DFT results

LuNi2Pb [Fm-3m] / DFT-r2SCAN / magnetic moment: 0.00 μ_B/atom
LiBF4 [Cmcm] / r2SCAN+rVV10 / total (electronic + ionic) dielectric constant: 5.2
BaHg2Sn2 [I4/mmm] / DFT-PBEsol / average volume per atom: 29.0 Å^3/atom
NaCuO [I4/mmm] / DFT-r2SCAN / average volume per atom: 14.9 Å^3/atom [observed: volume 15.27 Å³/atom (diffraction)]
SnSiF6 [P3] / DFT-HSE06 / computed smallest valence-to-conduction band separation at the same k-point: 6.43 eV / computed electronic band gap E_g with SOC included: 6.18 eV
CaMg2 [P63/mmc] / anisotropic Eliashberg theory in PBEsol / critical temperature within the anisotropic Migdal–Eliashberg formalism: 0.0 K
scheelite strontium tungstate / DFT-r2SCAN / ρ: 6.33 g/cm^3 / energy relative to competing phases: -122 meV atom⁻¹ / cohesive energy (E_coh): 6.41 eV atom⁻¹ [observed: density 6.372 g/cm³ (tetragonal, X-ray)]
CaCo2Si2 [I4/mmm] / DFT-PBEsol / electrical resistivity at 300 K: 11.7 μΩ·cm
Ba2NF [R-3m] / r2SCAN+rVV10 / computed smallest valence-to-conduction band separation at the same k-point: 1.10 eV
Sc2Ni4CdPb [P4/mmm] / DFT-r2SCAN / ρ: 8.75 g/cm^3 / cohesive energy (E_coh): 4.10 eV atom⁻¹ / DOS at the Fermi level: 0.596 per eV per atom
Y3Cl7 [P3m1] / r2SCAN+D4 / ρ: 2.80 g/cm^3 / energy relative to competing phases: 155 meV atom⁻¹
La4Y2B2N7 [C2/m] / r2SCAN+rVV10, from the Fermi surface / average Drude plasma frequency: 1.65 eV
niobium dioxide [Pbcn], wavelength: 633, thickness: 200 / PBEsol, for the best-conducting or the mean polarisation / lowest plasmon energy for the most conductive or the average polarisation: 2.91 eV
TlGeI2Cl [Cm] / r2SCAN+rVV10 / magnetic moment: 0.00 μ_B/atom
CaHgSn [P63mc] / DFT-HSE06 / computed electronic band gap: 0.00 eV
La3SbN [Pm-3m] / DFT-PBEsol / ξ_0 (clean limit): 71 nm / electron–phonon coupling constant times mean square phonon energy: 196 meV² / spread of SC gap Δ(k) over the FS: 36 % / clean-limit London penetration depth: 55 nm / ω_log: 8.0 meV